DFT results

## Mo4 S1 Se7 (Pm, No. 6), neutral Se monovacancy (site 2 of 7), 24-atom cell
PBE0@PBE results
calculated maximum gap around the Fermi energy: 1.457 eV
calculated ε(lowest unoccupied) − ε(highest occupied): 1.457 eV

## cobalt (Fm$\bar{3}$m, No. 225), (001) face, 13.8 Å film
RPBE results
density of states within about 0.2 eV of the Fermi energy: 1.125 states/eV per atom
spin polarization near E$_F$: -74.71 %
largest local magnetic moment (spin contribution): 1.845 Bohr magnetons

## NiAg2Al5 (Pmm2), (110) surface, 7.0 Å film
PBEsol results
density of states within about 0.2 eV of the Fermi energy: 0.302 states/eV per atom

## monoclinic KO3Cl (P21/m), Te substituting for Cl, 1 in 8
PBEsol results
ΔE$_{sub}$: -0.9 eV

## Ge3 N8 Si3 (R3, No. 146), neutral Ge monovacancy, 28-atom cell
PBEsol results
total spin magnetic moment of the cell: 4 Bohr magnetons
largest local magnetic moment (spin contribution): 0.499 Bohr magnetons

## Al3 Hf1 Ni3 Zr2 (Amm2, No. 38)
PBEsol results
mean separation ⟨d⟩ between hafnium and its 11 closest neighbors: 2.837 angstrom

## Mo1 Re1 W2 (Ama2, No. 40)
SevenNet-0 (machine-learned potential) results
G$_H$: 82.31 GPa
VRH Young's modulus: 228.8 GPa
maximum zone-centre phonon frequency ω$_{max}$ of the modelled cell: 255.6 cm⁻¹
W$_3$Re–Mo$_3$Re mixing energy (Pm$\bar{3}$n endmembers as reference): -20.48 meV/atom
Poisson's ratio (Hill): 0.390
aggregate compressional wave velocity V$_P$: 5.207 km/s

## C1 Cd1 S1 Si1 (P3m1, No. 156), (11$\bar{2}$0) face, 8.3 Å film
AM05 results
electron affinity χ: 3.8 eV

## Ge2 Sb1 Sc1 Se5 (P3m1, No. 156), 2D sheet, 1 layer
rev-vdW-DF2 results
remark: doubtful
direction-averaged hole mass m$_h$ (harmonic mean): 0.305 m_0

## tungsten semicarbide (Pbcn, No. 60), (001) face, 10.4 Å film
PBEsol results
density of states within about 0.2 eV of the Fermi energy: 0.641 states/eV per atom

## AlNbO4 (Cmmm), N substituting for O (next to 1 Al and 2 Nb), 1 in 16
PBE results
remark: doubtful: it includes the strain energy of another functional's geometry
ΔE$_{sub}$: 4.5 eV

## Hf1 O4 Sn1 (Cm, No. 8), neutral Sn monovacancy (site 2 of 2), 36-atom cell
PBEsol results
mean radial shift ⟨Δr⟩ of the defect's first neighbours (negative if inward): 0.091 angstrom
max. displacement of host atoms: 0.739 angstrom

## Ca1 I1 Sb1 Sr1 (P4/mmm, No. 123), (110) face, 6.6 Å film
PBE+D4 results
E$_{vac}$ − E$_{VBM}$: 3.9 eV

## Ga1 In1 N2 (Pmn2$_1$, No. 31), (100) face, 10.2 Å film
PBE results
E$_{vac}$ − E$_{VBM}$: 5.4 eV

## Pd1 Ru1 Si4 (R$\bar{3}$m, No. 166), (11$\bar{2}$0) face, 6.0 Å film
PET-OMat-S (machine-learned potential) results
surface energy γ: 1.1 J m-2

## lonsdaleite-type tin, (0001) face, 15.1 Å film, hydrogen-capped
PBEsol results
nucleus-to-nucleus film thickness excluding hydrogen atoms: 12.19 angstrom
minimum interatomic distance excluding H atoms: 2.807 angstrom

## ZrTiN2 (R-3m), Hf substituting for Ti, 1 in 7
PBE results
lattice constant a: 3.151 angstrom
cell length c: 15.38 angstrom
mean distance between the dopant and its 6 nearest neighbours: 2.213 angstrom
volume change per atom: 1.654 %

## Cd5 Se1 Te5 Zn1 (P3m1, No. 156), Br dopant on a Te site (site 4 of 5), 1 in 15
r²SCAN results
lattice constant a: 4.543 angstrom
cell length c: 22.31 angstrom
mean distance between the dopant and its 4 nearest neighbours: 2.903 angstrom
volume change per atom: 0.519 %

## Cd4 Hg1 Se5 (Imm2, No. 44)
Stillinger-Weber (force field) results
G$_H$: 28.41 GPa
VRH Young's modulus: 72.33 GPa
maximum zone-centre phonon frequency ω$_{max}$ of the modelled cell: 256.1 cm⁻¹
Poisson's ratio (Hill): 0.273
aggregate compressional wave velocity V$_P$: 3.817 km/s
isotropic aggregate V$_S$: 2.132 km/s

## Nb1 S6 Sn1 V1 (Cm, No. 8)
rev-vdW-DF2 results
net spin moment: 0.1 Bohr magnetons per atom

## tin(IV) selenide (Fd$\bar{3}$m, No. 227)
r²SCAN results
aggregate compressional wave velocity V$_P$: 3.497 km/s
isotropic aggregate V$_S$: 2.053 km/s
Debye temperature Θ$_D$ from the average sound velocity: 225.1 K
experiment: SnSe2 (1T, CdI2-type, P-3m1): Debye temperature = 180 K (powder, calorimetric, low-temperature heat capacity)

## LiMgH3 (R3c), (11-20) surface, 5.0 Å film
PBE results
E$_{vac}$ − E$_{VBM}$: 5.2 eV

## Mg2 S3 Te1 Zn2 (Amm2, No. 38), Ga dopant on a Zn site, 1 in 8
PBE results
ΔE$_{sub}$: 1.2 eV

## yttrium dodecaboride (Fm$\bar{3}$m, No. 225)
LDA results
remark: doubtful
density of states within about 0.4 eV of the Fermi energy: 0.077 states/eV per atom